crystal, space group, expt., theory, formation energy [eV per atom]
orthorhombic Fe₅CoGa₂, #55, -, DFT-r2SCAN, -0.13
tetragonal CoNi₂OsRh₂IrPt₃, #99, -, DFT-r2SCAN, -0.06
hexagonal Cd(OH)Cl, #186, "formation enthalpy -498 kJ/mol (powder, 298 K, observed value from the National Bureau of Standards thermochemical tables)", r2SCAN+rVV10, -1.33
rhombohedral LiSn₂Te₃, #166, -, r2SCAN+rVV10, -0.44
cubic Fe₃Co₄Ni₁₆B₆, #216, -, DFT-r2SCAN, -0.20
monoclinic KPb₂BiSe₄, #12, -, r2SCAN+rVV10, -0.79
cubic KPt, #221, -, DFT-r2SCAN, 0.58
NaAlGe2P4, Pc, -, DFT-r2SCAN, -0.23
cubic Sr₃PbSe₄, #221, -, r2SCAN+rVV10, -1.96
hexagonal RbTaW₆S₁₄, #174, -, r2SCAN+rVV10, -1.01
YGe2, Cmcm, -, DFT-r2SCAN, -0.66
Zn17Hf18N36, P3m1, -, DFT-r2SCAN, -1.13
orthorhombic InAl₄P₅, #36, -, DFT-r2SCAN, -0.66
MgGaF5, P-1, -, DFT-r2SCAN, -3.26
TiTa6WP8, Cmm2, -, DFT-r2SCAN, -0.99
monoclinic SrHf₁₈C₄N₁₇, #12, -, DFT-r2SCAN, -1.73
defect chalcopyrite ZnAl₂Te₄, -, -, r2SCAN+rVV10, -0.55
trigonal Mg₄Hf₂C, #164, -, DFT-r2SCAN, -0.33
NaBiS2, C2/c, -, r2SCAN+rVV10, -0.88
orthorhombic Cu₁₁ZnGa₄, #35, -, DFT-r2SCAN, -0.10
LiReO4, Cmcm, LiReO4 (phase not stated): formation enthalpy -253.4 kcal/mol (298 K), DFT-r2SCAN, -1.99
hexagonal ZrN, #194, ZrN (Fm-3m): formation enthalpy -87 kcal/mol (298 K), r2SCAN+rVV10, -2.04
rhombohedral Pb₃ZnTi₄O₁₂, #146, -, DFT-r2SCAN, -2.50
Na8GaAl4HSi6BO26F, P1, -, DFT-r2SCAN, -2.70
trigonal GdZr₂N₃, #164, -, DFT-r2SCAN, -1.90
tetragonal Hf₃Os₂GaBi, #139, -, DFT-r2SCAN, -0.53
hexagonal Zr₃Nb₂Ge₃, #193, -, DFT-r2SCAN, -0.80
orthorhombic LaBi₂CuO₄Br₂, #66, -, DFT-HSE06, -1.67
KNa2Ba2H5Br2, I4/mmm, -, DFT-r2SCAN, -0.96
tetragonal TiSiAs, #129, -, DFT-PBEsol, -0.72
SrNdCoSi, P4/nmm, -, r2SCAN+rVV10, -0.45
triclinic Mg₂HfSn₃I₁₄, #1, -, DFT-HSE06, -0.85